BaGe2P2 (P42mc): theory against experiment

Volume: calculated: r²SCAN 25.05 Å³/atom; GGA-PBE 25.51 Å³/atom; r2SCAN+rVV10 24.69 Å³/atom; the learned potential PET-MAD, at its own relaxed structure and not DFT's 25.07 Å³/atom | expt.: 24.66 Å³/atom (diffraction)
Lattice constant c: calculated: r²SCAN 8.538 Å | expt.: 8.5 Å (single crystal, X-ray diffraction)
Density: calculated: GGA-PBE 4.48 g/cm³; r²SCAN 4.57 g/cm³; r2SCAN+rVV10 4.63 g/cm³ | expt.: 4.6 g/cm³ (single crystal, measured density)
Lattice constant a: calculated: r²SCAN 7.661 Å | expt.: 7.618 Å (diffraction)